Formula, Space group, System, expt., Method, Result
CaMg14CoO16, "Pmmm, No. 47", -, -, r2SCAN+U, Pugh ratio (K/G) 1.32; longitudinal sound velocity vL 9.34 km s⁻¹; transverse wave speed cT 5.73 km s⁻¹; mean acoustic wave velocity 6.32 km s⁻¹; characteristic Debye temperature Θ 885 K; theoretical minimum κL 2.6 W m⁻¹ K⁻¹
Ti6Pd7Al16, "Fm-3m, No. 225", -, -, r2SCAN meta-GGA, minimum Pd–Al interatomic distance 2.48 Å; minimum Ti–Al interatomic distance 2.79 Å
Gd2Mo3O12, "C2/c, No. 15", -, -, r2SCAN meta-GGA, average Gd Bader charge 2.29 e; average Mo Bader charge 2.78 e; average O Bader charge -1.08 e
CaPd3Ga5, "Cmcm, No. 63", -, -, r2SCAN meta-GGA, EFG tensor eigenvalue Vzz for Ca 1.44 ×10²¹ V/m²; EFG asymmetry parameter η at the Ca site 0.48; magnitude of the Ca quadrupole coupling constant 1.42 MHz; highest Ca NQR frequency 0.297 MHz
Zr2PdSb3, "P-4m2, No. 115", -, -, r2SCAN meta-GGA, ρλ figure of merit along the worst transport axis 75.7 ×10⁻¹⁶ Ω m²
KLaSiSe4, P21, -, -, r2SCAN+rVV10, effective hole mass parallel to b 0.25 m_e; mh* (6° from a) 4.3 m_e; m* of holes at 6° from the normal to (001) 26 m_e
RaAc2PdO5, "P4/mbm, No. 127", -, -, r2SCAN meta-GGA, Pd 4d orbital occupancy per atom 8.5; centre of gravity of the occupied Pd 4d states with respect to the top of the valence band -2.11 eV; Ac 6d orbital occupancy per atom 1.1; centre of gravity of the occupied Ac 6d states with respect to the top of the valence band -2.66 eV; Ac 5f orbital occupancy per atom 0.5; centre of gravity of the occupied Ac 5f states with respect to the top of the valence band -2.08 eV
Sr2Al3O6F, "P-1, No. 2", -, -, r2SCAN meta-GGA, formation energy from the elements -3.45 eV atom⁻¹
SrCa3F8, "Pm-3m, No. 221", -, -, r2SCAN meta-GGA, DOS effective mass md* of the conduction band 0.58 m_e; 300 K effective density of conduction-band states NC 1.1e+19 cm⁻³; energy separation between the two lowest conduction bands 0.70 eV; hole mass 2.9 m_e; valence-band density-of-states effective mass 5.9 m_e; NV (300 K) 3.6e+20 cm⁻³
UVCl6, "C2/m, No. 12", -, -, r2SCAN+U+rVV10, atomic volume 26.0 Å^3/atom
CrW2O6, "P3, No. 143", -, -, r2SCAN+U, elastic shear modulus 107 GPa; Young's modulus 279 GPa; Poisson ratio 0.31; density ρ 8.74 g/cm³; B 241 GPa; A^U 0.74
Sc2Se3, "P2_1/m, No. 11", -, -, r2SCAN+rVV10 shifted to the HSE06 gap, "refractive index at 589 nm at 37° to the c axis 3.05; n (λ = 589 nm, E at 49° to a) 3.31; refractive index nb at 589 nm 3.34"
K3Pb2US6, "C2/m, No. 12", -, -, r2SCAN+rVV10, EFG tensor eigenvalue Vzz for Pb -0.45 ×10²¹ V/m²; EFG asymmetry parameter η at the Pb site 0.67
NiPdAs4, "P2_1/c, No. 14", -, -, r2SCAN meta-GGA, minimum Ni–As interatomic distance 2.38 Å; minimum Pd–As interatomic distance 2.49 Å
MgRhAs, "P-62m, No. 189", -, -, r2SCAN meta-GGA, "plasma frequency 4.08 eV; square root of the mean-square Fermi velocity 5.76 ×10⁵ m/s; λ × ρ0 20.0 ×10⁻¹⁶ Ω m²; plasma frequency along the direction where it is lowest 1.54 eV; ωp,max 6.72 eV; ρλ product along the best axis 7.85 ×10⁻¹⁶ Ω m²"
KBa2TeO6, "P2_1/c, No. 14", -, -, r2SCAN meta-GGA, formation energy from the elements -2.07 eV atom⁻¹
TlSnSbO6, "P4_2nm, No. 102", -, -, r2SCAN meta-GGA, bulk modulus K 185 GPa
Li2Mg3Ir2Al, "P-4m2, No. 115", -, -, r2SCAN meta-GGA, Ir 5d PDOS at EF (states/eV/Ir atom) 0.35; Al 3p PDOS at EF (states/eV/Al atom) 0.45
RbTl4Cl5, "Immm, No. 71", -, -, r2SCAN+rVV10, Rb 4p orbital occupancy per atom 6.0; centre of gravity of the occupied Rb 4p states with respect to the top of the valence band -9.64 eV; Tl 6s orbital occupancy per atom 1.9; centre of gravity of the occupied Tl 6s states with respect to the top of the valence band -3.51 eV; Tl 6p orbital occupancy per atom 0.7; Cl 3p orbital occupancy per atom 5.5
Sr2Ni3Sn5, "Ibam, No. 72", 119Sn Mössbauer spectrum, -, r2SCAN meta-GGA, mean IS (vs. CaSnO3 or SnO2) 1.97 mm/s
Mn2OF3, "Pnma, No. 62", -, -, r2SCAN+U, E(VB) − E(VB−1) in the spin channel of the valence-band maximum 0.30 eV
CoPt, "Cmcm, No. 63", -, CoPt (P4/mmm): volume 13.34 Å³/atom (diffraction), r2SCAN meta-GGA, atomic volume 13.3 Å^3/atom
BaCuS3, P21, -, -, r2SCAN+rVV10, wavelength of the reflectance dip 650 nm; reflectance at the local minimum of the reflection spectrum 13 %
Ca2NiZn3Ga4, P-4m2, -, -, r2SCAN meta-GGA, unscreened Drude ħω_p 5.83 eV; lowest of the three principal unscreened plasma energies 4.59 eV; first (lowest) plasmon energy 13.29 eV; localized surface plasmon resonance quality factor −ε1/ε2 at 633 nm 0.83; solar energy absorption of an opaque layer 33 %; visible light transmittance of a 10 nm film 32 %